* Ba2BiTaO6 in R-3, under 4 GPa pressure: EV93 absorption edge at α = 10 μm⁻¹ 3.442 eV, R(589 nm) 17.43 %, index of refraction n for 589 nm light 2.433, extinction coefficient κ (λ = 589 nm) 0.000, index of refraction n for 193 nm light 1.876, extinction coefficient κ (λ = 193 nm) 1.502
* Ca2VO4 in I-42d, opposite spins on successive (001) layers: DFT-HSE06 absorption edge at α = 10 μm⁻¹ 6.249 eV, R(589 nm) 8.455 %, index of refraction n for 589 nm light 1.820, extinction coefficient κ (λ = 589 nm) 0.000, index of refraction n for 193 nm light 2.374, extinction coefficient κ (λ = 193 nm) 0.314
* Ag6Si2O7 in P2/c, -1.5% uniaxial strain along [010]: GW (G₀W₀@PBEsol) absorption edge at α = 10 μm⁻¹ 2.590 eV, R(589 nm) 17.86 %, index of refraction n for 589 nm light 2.453, extinction coefficient κ (λ = 589 nm) 0.147, index of refraction n for 193 nm light 2.009, extinction coefficient κ (λ = 193 nm) 0.841
* Mg2SiO4 (dimagnesium silicate) in P-3m1: LAK absorption edge at α = 10 μm⁻¹ 7.030 eV, R(589 nm) 5.667 %, index of refraction n for 589 nm light 1.625, extinction coefficient κ (λ = 589 nm) 0.000, index of refraction n for 193 nm light 1.858, extinction coefficient κ (λ = 193 nm) 0.068 [experiment: Mg2SiO4 (olivine): refractive index = 1.651 (at 589 nm, mean index)]
* MgCdTe2 in Amm2, +3% [010] uniaxial strain: revM11 absorption edge at α = 10 μm⁻¹ 6.435 eV, R(589 nm) 10.81 %, index of refraction n for 589 nm light 1.980, extinction coefficient κ (λ = 589 nm) 0.000, index of refraction n for 193 nm light 2.660, extinction coefficient κ (λ = 193 nm) 0.135
* In2CaF4 in I4/mmm: evGW0@r2SCAN absorption edge at α = 10 μm⁻¹ 3.566 eV, R(589 nm) 16.24 %, index of refraction n for 589 nm light 2.350, extinction coefficient κ (λ = 589 nm) 0.000, index of refraction n for 193 nm light 0.784, extinction coefficient κ (λ = 193 nm) 1.199
* In2SnF4 in I4/mmm: DFT (LDA) absorption edge at α = 10 μm⁻¹ 2.261 eV, R(589 nm) 29.82 %, index of refraction n for 589 nm light 3.384, extinction coefficient κ (λ = 589 nm) 0.261, index of refraction n for 193 nm light 1.532, extinction coefficient κ (λ = 193 nm) 1.221
* B20 RuGe in P213, +1.5% uniaxial strain along [001], other dimensions held: DFT-r2SCAN absorption edge at α = 10 μm⁻¹ 0.791 eV, R(589 nm) 54.45 %, index of refraction n for 589 nm light 5.002, extinction coefficient κ (λ = 589 nm) 2.811, index of refraction n for 193 nm light 2.620, extinction coefficient κ (λ = 193 nm) 2.777
* Ga2Al4Sb5P in P3m1: DFT-r2SCAN absorption edge at α = 10 μm⁻¹ 2.383 eV, R(589 nm) 35.83 %, index of refraction n for 589 nm light 3.964, extinction coefficient κ (λ = 589 nm) 0.261, extinction coefficient κ (λ = 193 nm) 2.398
* TlAlPo2 in I4/mcm, +4.5% isotropic strain within the (001) plane: HSEsol absorption edge at α = 10 μm⁻¹ 1.806 eV, R(589 nm) 36.30 %, index of refraction n for 589 nm light 3.920, extinction coefficient κ (λ = 589 nm) 0.640, index of refraction n for 193 nm light 1.272, extinction coefficient κ (λ = 193 nm) 2.237
* calcite-type aluminium orthoborate in R-3c: RS-DDH absorption edge at α = 10 μm⁻¹ 10.45 eV, R(589 nm) 5.858 %, index of refraction n for 589 nm light 1.639, extinction coefficient κ (λ = 589 nm) 0.000, index of refraction n for 193 nm light 1.728, extinction coefficient κ (λ = 193 nm) 0.000
* AgRbK2Cl4 in P2/m: DFT-HSE06 absorption edge at α = 10 μm⁻¹ 6.302 eV, R(589 nm) 5.296 %, index of refraction n for 589 nm light 1.598, extinction coefficient κ (λ = 589 nm) 0.000, index of refraction n for 193 nm light 1.931, extinction coefficient κ (λ = 193 nm) 0.194
* Rb2NaCoH6 in P-3m1, shear strain of +1.2% between the [0001] and [1-100] directions: DFT-r2SCAN absorption edge at α = 10 μm⁻¹ 4.309 eV, R(589 nm) 8.333 %, index of refraction n for 589 nm light 1.812, extinction coefficient κ (λ = 589 nm) 0.000, index of refraction n for 193 nm light 1.228, extinction coefficient κ (λ = 193 nm) 0.605
* 2H-CuAlO2 in P63/mmc: DFT-r2SCAN absorption edge at α = 10 μm⁻¹ 2.929 eV, R(589 nm) 18.15 %, index of refraction n for 589 nm light 2.484, extinction coefficient κ (λ = 589 nm) 0.000, index of refraction n for 193 nm light 1.644, extinction coefficient κ (λ = 193 nm) 0.695
* CaBi2HfO6 in P-6m2: mBEEF absorption edge at α = 10 μm⁻¹ 3.038 eV, R(589 nm) 19.02 %, index of refraction n for 589 nm light 2.545, extinction coefficient κ (λ = 589 nm) 0.060, index of refraction n for 193 nm light 1.893, extinction coefficient κ (λ = 193 nm) 1.453
* MgGaSiN3 in Cc: DFT-r2SCAN absorption edge at α = 10 μm⁻¹ 5.402 eV, R(589 nm) 13.27 %, index of refraction n for 589 nm light 2.146, extinction coefficient κ (λ = 589 nm) 0.000, index of refraction n for 193 nm light 2.857, extinction coefficient κ (λ = 193 nm) 0.740
* LiCu3ZrTe4 in P-43m: LAK absorption edge at α = 10 μm⁻¹ 2.215 eV, R(589 nm) 34.22 %, index of refraction n for 589 nm light 3.806, extinction coefficient κ (λ = 589 nm) 0.218, index of refraction n for 193 nm light 2.216, extinction coefficient κ (λ = 193 nm) 1.756
* CdHfF6 in P4/mmm, ordered P4/mmm structure with 67% unlike-atom pairs: DFT-r2SCAN absorption edge at α = 10 μm⁻¹ 7.077 eV, R(589 nm) 2.904 %, index of refraction n for 589 nm light 1.411, extinction coefficient κ (λ = 589 nm) 0.000, index of refraction n for 193 nm light 1.616, extinction coefficient κ (λ = 193 nm) 0.012
* Cs2LaYO4 in P2/m: DFT-PBEsol absorption edge at α = 10 μm⁻¹ 4.584 eV, R(589 nm) 13.75 %, index of refraction n for 589 nm light 2.178, extinction coefficient κ (λ = 589 nm) 0.000, index of refraction n for 193 nm light 2.349, extinction coefficient κ (λ = 193 nm) 0.953
* YBO3 (yttrium orthoborate) in R-3c: DFT-HSE06 absorption edge at α = 10 μm⁻¹ 8.027 eV, R(589 nm) 7.204 %, index of refraction n for 589 nm light 1.734, extinction coefficient κ (λ = 589 nm) 0.000, index of refraction n for 193 nm light 1.962, extinction coefficient κ (λ = 193 nm) 0.000
* BaNiSe2O8 in R-3: PBE0 (remark: doubtful: the result may have an error that comes from the set-up or the analysis) absorption edge at α = 10 μm⁻¹ 7.756 eV, R(589 nm) 7.120 %, index of refraction n for 589 nm light 1.728, index of refraction n for 193 nm light 1.955, extinction coefficient κ (λ = 193 nm) 0.002
* tetragonal BiOBr in P4/nmm, -1.5% biaxial strain in the (001) plane: DFT (LDA) absorption edge at α = 10 μm⁻¹ 3.397 eV, R(589 nm) 23.42 %, index of refraction n for 589 nm light 2.876, extinction coefficient κ (λ = 589 nm) 0.000, index of refraction n for 193 nm light 1.564, extinction coefficient κ (λ = 193 nm) 2.129 [experiment: BiOBr (layered BiOBr, P4/nmm): refractive index = 2.2 (nanostructure, at 1550 nm, in the basal plane, spectral ellipsometry)]
* Zn3GeO4 in P1: DFT-PBEsol absorption edge at α = 10 μm⁻¹ 2.563 eV, R(589 nm) 19.08 %, index of refraction n for 589 nm light 2.549, extinction coefficient κ (λ = 589 nm) 0.057, index of refraction n for 193 nm light 1.744, extinction coefficient κ (λ = 193 nm) 0.818
* Zr2N2Te in Immm, +3% isotropic strain within the (001) plane: DFT-r2SCAN absorption edge at α = 10 μm⁻¹ 2.495 eV, R(589 nm) 32.94 %, index of refraction n for 589 nm light 3.686, extinction coefficient κ (λ = 589 nm) 0.163, index of refraction n for 193 nm light 2.087, extinction coefficient κ (λ = 193 nm) 1.545
* MgO (magnesium monoxide) in P3m1: DFT-PBEsol absorption edge at α = 10 μm⁻¹ 4.268 eV, R(589 nm) 8.186 %, index of refraction n for 589 nm light 1.802, extinction coefficient κ (λ = 589 nm) 0.000, index of refraction n for 193 nm light 2.009, extinction coefficient κ (λ = 193 nm) 0.399 [experiment: MgO (Fm-3m): refractive index = 1.736 (mean index)]
* Sn3GeTe4 in P2/c: DFT-r2SCAN absorption edge at α = 10 μm⁻¹ 0.784 eV, R(589 nm) 71.21 %, index of refraction n for 589 nm light 3.359, extinction coefficient κ (λ = 589 nm) 5.260, extinction coefficient κ (λ = 193 nm) 1.669
* GaIn2N3 in Imm2: MS2 absorption edge at α = 10 μm⁻¹ 1.956 eV, R(589 nm) 21.13 %, index of refraction n for 589 nm light 2.586, extinction coefficient κ (λ = 589 nm) 0.506, index of refraction n for 193 nm light 2.160, extinction coefficient κ (λ = 193 nm) 1.323
* K4TaNb3N8 in P-4: LAK absorption edge at α = 10 μm⁻¹ 3.023 eV, R(589 nm) 20.45 %, index of refraction n for 589 nm light 2.651, extinction coefficient κ (λ = 589 nm) 0.000, index of refraction n for 193 nm light 2.182, extinction coefficient κ (λ = 193 nm) 1.125
* ScSiIO6 in P312: DFT-HSE06 absorption edge at α = 10 μm⁻¹ 2.856 eV, R(589 nm) 22.89 %, index of refraction n for 589 nm light 2.835, extinction coefficient κ (λ = 589 nm) 0.000, index of refraction n for 193 nm light 2.117, extinction coefficient κ (λ = 193 nm) 1.343
* Mg2InSbO6 in R3, +2% [0001] uniaxial strain: DFT-PBEsol absorption edge at α = 10 μm⁻¹ 3.382 eV, R(589 nm) 13.72 %, index of refraction n for 589 nm light 2.177, extinction coefficient κ (λ = 589 nm) 0.001, index of refraction n for 193 nm light 1.974, extinction coefficient κ (λ = 193 nm) 0.738
* BaAgPO4 in I-4: DFT-r2SCAN absorption edge at α = 10 μm⁻¹ 5.907 eV, R(589 nm) 6.661 %, index of refraction n for 589 nm light 1.696, extinction coefficient κ (λ = 589 nm) 0.000, index of refraction n for 193 nm light 2.127, extinction coefficient κ (λ = 193 nm) 0.410
* SiCl3 in R-3, under 0.5 GPa pressure: HSE06+D3 absorption edge at α = 10 μm⁻¹ 6.514 eV, R(589 nm) 6.453 %, index of refraction n for 589 nm light 1.681, extinction coefficient κ (λ = 589 nm) 0.000, index of refraction n for 193 nm light 2.241, extinction coefficient κ (λ = 193 nm) 0.037